rSCAN gives Pt8Ge3Si5 (space group Pm) a density of states within about 0.4 eV of the Fermi level of 0.252 states/eV per atom.
HSE06@PBE predicts that defect chalcopyrite HgGa2S4 (space group I-4) has a theoretical band gap of 2.62 eV. Experimentally, it has a band gap of 2.84 eV (defect chalcopyrite, 298 K).
SevenNet-l3i5 (machine-learned potential) predicts that CsPbI₃ (space group I4/mcm, no. 140) (+1.2% [100] uniaxial strain) has a volume of 51.0 Å³/atom. Experiment gives unstrained CsPbI3 (Pnma) a volume of 44.51 Å³/atom (295 K, diffraction).
DFT-LDA gives TaRe₃S₆Te₂ (space group P-6m2, no. 187) a net moment of 0.00 μB/atom.
rev-vdW-DF2 gives HfPdSe₄ (space group P2/m, no. 10) (+1% isotropic strain within the (100) plane) a density of states within about 0.2 eV of the Fermi level of 0.262 states/eV per atom, an energy relative to the unstrained cell of 1.235 meV/atom and a mean in-plane stress, positive in tension of 0.940 GPa.
rSCAN predicts that InGaAlAs₃ (space group P3m1, no. 156) has a hole mass (harmonic mean over directions) of 0.142 m_e.
GGA-PBE gives PdCd3 (space group Pm-3m) (on the lattice of ZrCd3) a theoretical band gap of 0.00 eV.
GGA-PBEsol predicts that GeSi₂C₃ (space group I-4m2, no. 119) has a shear modulus (Hill average) of 173.5 GPa, a Young's modulus (Hill average) of 407.8 GPa, an elastic constant C11 of 475.5 GPa, an elastic constant C12 of 24.52 GPa and an elastic constant C13 of 130.5 GPa.
HSE predicts that ordered PbZr₀.₅Ti₀.₅O₃ (space group Amm2, no. 38) has a theoretical band gap of 3.66 eV.
PBE+U predicts that Li4CrNi3O8 (space group R-3m) has a net moment of 0.38 μB/atom.
r2SCAN+D3(BJ) predicts that ordered MoS₁.₂₅Se₀.₇₅ (space group P3m1, no. 156) (-1% isotropic strain within the (0001) plane) (remark: doubtful) has a mean electronic relative permittivity of 12.28 and a long-wavelength refractive index (mean over directions) of 3.504.
GGA-PBEsol gives 2H-SiC (space group P6₃mc, no. 186) (at 15 GPa) a static permittivity of 10.3. In experiments on SiC (phase not stated) at ambient pressure, the static permittivity is 9.6 (table mostly at 300 K).
GGA-PBE gives ordered EuSe₀.₅Te₀.₅ (space group R-3m, no. 166) (+1.6% isotropic strain within the (0001) plane) (remark: doubtful) a density of states within about 0.2 eV of the Fermi level of 0.611 states/eV per atom and a spin polarisation near the Fermi level of 86.99 %.
MACE-MPA-0 (machine-learned potential) predicts that Co2Pd2GeSi3 (space group Pm) has a shear modulus (Hill average) of 63.51 GPa and a Young's modulus (Hill average) of 167.5 GPa.
GGA-PBEsol predicts that GeSiAs2O (space group Cc) (-2.4% biaxial strain in the (100) plane) has a hole mass (harmonic mean over directions) of 0.431 m_e, an energy relative to the unstrained cell of 4.051 meV/atom and a mean in-plane stress, positive in tension of -1.327 GPa.
SevenNet-l3i5+D3(BJ) (machine-learned potential) predicts that ordered CuIn₀.₅Ga₀.₅O₂ (space group P-3m1, no. 164) has a bulk modulus of 148 GPa.
GGA-PBE gives WN (space group P63mc) a density of states within about 0.2 eV of the Fermi level of 0.683 states/eV per atom and a mean Fermi velocity of 3.582 10⁵ m/s.
GGA-PBE gives Au3Pd2Cu2Al2 (space group P3m1) (+1.5% uniaxial strain along [0001], other dimensions held) a density of states within about 0.2 eV of the Fermi level of 0.344 states/eV per atom.
GGA-PBEsol gives MnFeCo (space group I4mm, no. 107) (+2% strain along the [100] axis, no transverse cell relaxation) a density of states within about 0.2 eV of the Fermi level of 1.103 states/eV per atom, a mean Fermi velocity of 2.699 10⁵ m/s, a largest spin moment on one atom of 2.425 μB and an energy relative to the unstrained cell of 3.382 meV/atom.
r²SCAN predicts that RuNbO4 (space group P21/c) has a volume of 10.9 Å³/atom.
GGA-PBEsol gives LiBeAs (space group P4/nmm, no. 129) (-1% [100] uniaxial strain) a theoretical smallest direct gap of 1.216 eV.
PET-MAD-S 1.6 (machine-learned potential) predicts that In₄GaAlN₆ (space group P3m1, no. 156) has an elastic constant C44 of 57.18 GPa, a Poisson's ratio (Hill average) of 0.309, a Vickers hardness (empirical estimate) of 10.19 GPa, a longitudinal speed of sound in a polycrystal of 6.205 km/s, a transverse speed of sound in a polycrystal of 3.261 km/s and an elastic Debye temperature of 450.9 K.
GFN1-xTB (tight binding) gives AgBr (space group F-43m) a mean electron mass of 0.67 m_e. Experiment gives AgBr (Fm-3m) an electron mass of 0.287 m_e (polaron).
PET-MAD-S 1.6 (machine-learned potential) gives K₂HF (space group P4/mmm, no. 123) (under biaxial strain of +3% in the (110) plane, other dimensions fixed) an energy relative to the unstrained cell of 6.535 meV/atom and a mean in-plane stress, positive in tension of 1.581 GPa.